Formula & Space group & Case & Functional & Remark & Result & expt. \\
\hline
Y2PBrCl2 & No. 47 & - & DFT (PBEsol) & - & mean Br–neighbor distance (2 nearest neighbors) 2.693 Å & - \\
WSTe & No. 6 & isolated sheet, 1 layer & PBE+D3(BJ) & - & average nearest-neighbour interatomic distance 2.541 Å; distance between the outermost atomic planes 4.253 Å; lattice parameter a 3.279 Å; b-axis lattice constant 5.792 Å & - \\
WO3 & No. 221 & neutral hydrogen at an interstitial site, 32-atom cell, W-rich & DFT (PBEsol) & - & energy of formation 2.4 eV & - \\
rock-salt PbSe(110) surface & - & 11.0 Å film & r2SCAN+rVV10 & - & surface energy γ 0.6 J m⁻² & - \\
Li2MgMn3O8 & R-3m & neutral Li vacancy, 56-atom cell, from the pure elements & DFT (r2SCAN) & doubtful: it includes the strain energy of another functional's geometry & energy of formation 5.5 eV & - \\
GaSb(110) surface & - & 8.6 Å film & DFT-LDA & doubtful: it includes the strain energy of another functional's geometry & surface energy γ 0.7 J m⁻² & - \\
Ga3AsSb2 & Cm & In substituting for Ga (next to 2 As and 2 Sb), 1 in 15 & PBE+D3(BJ) & - & substitution energy 0.2 eV & - \\
InGaN2 & P3m1 & - & B3LYP & - & calculated largest energy gap near the Fermi level 1.827 eV; calculated HOMO-LUMO gap 1.827 eV & In0.5Ga0.5N (alloy, wurtzite, P63mc): band gap = 1.75 eV (film, 295 K, optical absorption) \\